DFT results

## VNa6O5 in Cmcm, #63
DFT (r2SCAN) results
largest spin moment on one atom: 0.990 μB

## CoY2SrO5 in Immm, #71, ferromagnetic (110) planes stacked antiferromagnetically
DFT (r2SCAN) results
largest spin moment on one atom: 2.340 μB

## Nb2Co3Ga in P63/mmc
DFT (PBE) results
largest spin moment on one atom: 0.000 μB

## MnNaO2 in P-1, #2, external pressure of 4.5 GPa
r2SCAN+rVV10 results
largest spin moment on one atom: 3.649 μB
observed: MnNaO2 (P-1) at ambient pressure: ordered moment = 2.92 μB (for Mn, neutron powder diffraction)